First-principles data

DFT-PBEsol run on GaTi₂C MAX phase finished: bulk modulus B0 = 152 GPa
DFT-HSE06 run on triclinic Ga₁₆Ag₁₅RbSe₂₄S₈ (P1, triclinic) finished: formation energy per atom = -0.61 eV per atom
DFT-r2SCAN run on Ca4Au5Ge3 (Cm) finished: G-modulus = 34 GPa, E = 88 GPa
DFT-r2SCAN run on (010)-oriented monoclinic ZnCu₂SiSe₃S surface (Pc, monoclinic) finished: ionization energy = 5.12 eV
DFT-r2SCAN run on orthorhombic Pd₃Rh₃Zr₂ (Pmmm, orthorhombic) finished: G-modulus = 95 GPa, E = 247 GPa
DFT-HSE06 run on orthorhombic GaTb₃S₂ (Immm, orthorhombic) (remark: 4f moments left out) finished: net magnetic moment μ = 0.00 μ_B/atom
RPBE run on (041)-oriented orthorhombic Al₂Ni₅Fe surface (Pbam, orthorhombic) finished: hydrogen adsorption energy calculated with the RPBE functional = -0.70 eV, E_ads of OH (RPBE) = -0.40 eV, ΔE(*H) − ΔE(*OH) (GGA-RPBE) = -0.30 eV
DFT-HSE06 run on antiperovskite SnCa₃O finished: calculated Eg = 0.35 eV
DFT-r2SCAN run on tetragonal GaOF (P4₁2₁2, tetragonal) finished: mass density = 5.20 g/cm³, formation energy with respect to competing phases = 14 meV atom⁻¹, cohesive energy of the solid = 4.62 eV per atom
DFT-r2SCAN run on (114)-oriented ZrAl3-type Pd₃Mg surface finished: r²SCAN adsorption energy of O = 0.71 eV, r²SCAN adsorption energy of CO = -2.24 eV, ΔE(O*) − ΔE(CO*) computed with r2SCAN = 2.948 eV
band alignment (HSE06, as a correction to r2SCAN+rVV10) run on (100)-oriented tetragonal ZnYAsO surface (P4/nmm, tetragonal), against: water finished: HER driving force of conduction-band electrons at pH 7 from HSE06 = 1.65 eV, HSE06 driving force for water oxidation at pH 7 = -1.04 eV, min(HER margin, OER margin) at pH = 7 from HSE06 = -1.04 eV
DFT-r2SCAN run on hexagonal ReTiB (P6̄2m, hexagonal) finished: mass density = 11.31 g/cm³, formation energy with respect to competing phases = 177 meV atom⁻¹, cohesive energy of the solid = 6.73 eV per atom, density of states at the Fermi level = 0.70 per eV per atom
DFT-r2SCAN run on triclinic Ni₄CuLa₅Sr₅O₂₀ (P1, triclinic) finished: mass density = 6.41 g/cm³, formation energy with respect to competing phases = -1 meV atom⁻¹, cohesive energy of the solid = 5.71 eV per atom, density of states at the Fermi level = 0.03 per eV per atom
r2SCAN+U run on monoclinic nickel metavanadate (NiV₂O₆) (C2/c, monoclinic) finished: G-modulus = 36 GPa, E = 92 GPa
r2SCAN, without spin-orbit coupling, averaged at 300 K, over all directions run on monoclinic TaLi₅O₅ (C2/m, monoclinic) finished: avg. mh* = 2.04 m_0
DFT-r2SCAN run on monoclinic Ti₂₀Sc₂₀BN₃₀ (Cm, monoclinic), spin polarization neglected finished: mass density = 4.51 g/cm³, cohesive energy of the solid = 6.36 eV per atom, density of states at the Fermi level = 0.384 per eV per atom
DFT-r2SCAN run on Hf2Se3 (Cc), (31-1) surface finished: surface formation energy = 0.72 J/m^2
r2SCAN+rVV10 run on rhombohedral chromium silicon telluride (CrSiTe₃) (R3̄, rhombohedral) finished: E_exf per unit area = 17.8 meV/Å^2
r2SCAN+rVV10 run on monoclinic Sn₂BaS₃ (P2₁/m, monoclinic) finished: volume = 26.9 Å³ per atom [measured: volume = 26.70 Å³/atom (diffraction)]
r2SCAN+rVV10 run on hexagonal Sc₈Te (P6̄2m, hexagonal) finished: mass density = 3.72 g/cm³, formation energy with respect to competing phases = 11 meV atom⁻¹, cohesive energy of the solid = 4.33 eV per atom, density of states at the Fermi level = 0.96 per eV per atom
DFT-r2SCAN run on (511̄)-oriented monoclinic AlAu₂Pd₈ surface (C2/m, monoclinic) finished: surface formation energy = 1.41 J/m^2
DFT-r2SCAN run on monoclinic BiLa₃S₆ (P2₁/m, monoclinic) finished: G-modulus = 33 GPa, E = 85 GPa
DFT-PBEsol run on triclinic PtNi₇Si₈ (P1̄, triclinic) finished: mass density = 7.05 g/cm³, formation energy with respect to competing phases = 6 meV atom⁻¹, density of states at the Fermi level = 0.27 per eV per atom
DFT-r2SCAN run on (201)-oriented tetragonal Nb₄O₅ surface (P4₂/nmc, tetragonal) (remark: on (201), with the saddle 0.11 eV below the gas) finished: Ea(H₂(g) dissociative adsorption, r2SCAN) = 0 eV